Calculated properties

1. Ba2 Gd1 O6 Pa1 [#225]: DFT (r2SCAN) average volume per atom 17 Å3/atom
2. maucherite (Ni11As8): DFT (r2SCAN) average volume per atom 13 Å3/atom [observed: volume 13.56 Å³/atom (diffraction)]
3. C4H11BBrF4N [#11]: r²SCAN+rVV10 average volume per atom 9 Å3/atom [observed: volume 9.54 Å³/atom (115 K, diffraction)]
4. Pd1 Ti1 Zn1 [#189]: DFT (r2SCAN) average volume per atom 15 Å3/atom
5. Ag1 Au2 Sr2 [#71]: DFT (r2SCAN) average volume per atom 27 Å3/atom
6. VO2F [P1]: DFT (r2SCAN) average volume per atom 12 Å3/atom
7. Er1 Rb3 Se6 Y2 [#12]: r²SCAN+rVV10 average volume per atom 30 Å3/atom
8. Y5Al3 [I4/mcm]: DFT (r2SCAN) average volume per atom 26 Å3/atom
9. As1 Ge1 Te2 Th4 [#10]: r²SCAN+rVV10 average volume per atom 30 Å3/atom
10. Na3CaCe2S6 [C2/m]: DFT (r2SCAN) average volume per atom 24 Å3/atom
11. Ga2 La2 Rh1 [#12]: DFT (r2SCAN) average volume per atom 25 Å3/atom
12. Mg2 N1 O1 Sc6 [#225]: DFT (r2SCAN) average volume per atom 18 Å3/atom
13. SrPdGe2 [Cmcm]: DFT (r2SCAN) average volume per atom 22 Å3/atom
14. H1 N1 U1 [#166]: DFT (r2SCAN) average volume per atom 13 Å3/atom
15. Pm1 S6 Tl3 Y2 [#12]: r²SCAN+rVV10 average volume per atom 26 Å3/atom
16. Tutton salt Rb2Mg(SO4)2·6H2O: DFT (r2SCAN) average volume per atom 11 Å3/atom
17. BaSrSi2 [Amm2]: DFT (r2SCAN) average volume per atom 30 Å3/atom
18. LaNi2 [I41/amd]: DFT (r2SCAN) average volume per atom 19 Å3/atom [observed: LaNi2 (Fd-3m): volume 16.56 Å³/atom (diffraction)]
19. Y2PtSi2 [P4/mbm]: DFT (r2SCAN) average volume per atom 19 Å3/atom
20. Cu1 Dy1 Si1 [#194]: DFT (r2SCAN) average volume per atom 18 Å3/atom [observed: volume 18.40 Å³/atom (diffraction)]
21. C14H20O3 [P-1]: r²SCAN+rVV10 average volume per atom 8 Å3/atom
22. Ca1 Pb3 S4 [#65]: r²SCAN+rVV10 average volume per atom 25 Å3/atom
23. NiTeSe [P3m1]: r²SCAN+rVV10 average volume per atom 20 Å3/atom
24. Ac1 C2 N4 Na1 [#97]: DFT (r2SCAN) average volume per atom 14 Å3/atom